| Formula | Symmetry | System | Theory | Volume per atom [Å3/atom] | expt. |
|---|---|---|---|---|---|
| Ge<sub>2</sub>SiO<sub>6</sub> | Ibam, orthorhombic | - | r²SCAN+rVV10 | 14.6 | - |
| HfW3N6 | P63/mcm | - | r2SCAN meta-GGA | 11.8 | - |
| Ta<sub>2</sub>Nb<sub>2</sub>C<sub>3</sub>As<sub>2</sub> | P-3m1, trigonal | - | r2SCAN meta-GGA | 13.4 | - |
| ZrBS | Cmcm, orthorhombic | - | r²SCAN+rVV10 | 14.4 | - |
| WGa<sub>2</sub> | I4/mmm, tetragonal | - | r2SCAN meta-GGA | 15.2 | - |
| ScInS<sub>2</sub> | C2/c, monoclinic | - | r2SCAN meta-GGA | 23.3 | - |
| Pr<sub>2</sub>SeS<sub>2</sub> | Pnma, orthorhombic | - | HSE06+D3 | 24.2 | - |
| YZrFe<sub>6</sub>B<sub>4</sub> | Pmmm, orthorhombic | - | r2SCAN meta-GGA | 11.1 | - |
| Zr<sub>23</sub>Al<sub>8</sub> | P4/mmm, tetragonal | no spin | r2SCAN meta-GGA | 21.3 | - |
| Pb<sub>4</sub>SF<sub>6</sub> | R-3m, rhombohedral | - | r²SCAN+rVV10 | 18.8 | - |
| Mn5B2As | I4/mcm | - | r2SCAN meta-GGA | 10.6 | - |
| ScZrCo<sub>2</sub>Si<sub>2</sub> | P-62m, hexagonal | - | r2SCAN meta-GGA | 15.0 | - |
| SrPd<sub>3</sub>O<sub>6</sub> | Cmmm, orthorhombic | - | r2SCAN meta-GGA | 12.1 | - |
| K<sub>2</sub>MgF<sub>4</sub> | I4/mmm, tetragonal | - | r²SCAN+rVV10 | 14.4 | - |
| Zn<sub>2</sub>PtO<sub>4</sub> | Cm, monoclinic | - | BEEF-vdW | 11.8 | - |
| α-Ta<sub>5</sub>Si<sub>3</sub> | I4/mcm, tetragonal | - | r2SCAN meta-GGA | 15.8 | volume = 15.76 Å³/atom (diffraction) |